Q: What does DFT (PBEsol) give for hexagonal SrBi2O6 (P63/mcm)?
A: The volume is 16 A^3/atom.
Experiment gives SrBi2O6 (P-31m) a volume of 15.77 Å³/atom (diffraction).

Task: estimate the DFT (PBEsol) result for a neutral Se-on-S antisite defect (3-fold site) in monoclinic Mg3Pb3S4Se2 (C2) (36-atom cell, μ_i = μ_i(pure element)).
Answer: E_form 0.2 eV

Q: What does DFT (PBEsol) give for a substitutional Mn impurity at the Ni site in tetragonal Y2NiN2 (I4/mmm) (site fraction 1/5)?
A: The substitution energy E_sub is 0.7 eV.

Task: estimate the DFT (r2SCAN) result for a substitutional As impurity at the Bi site in hexagonal Ca5Bi3 (P63/mcm) (site fraction 1/12).
Answer: DOS within ~0.4 eV of E_F 0.267 states/eV per atom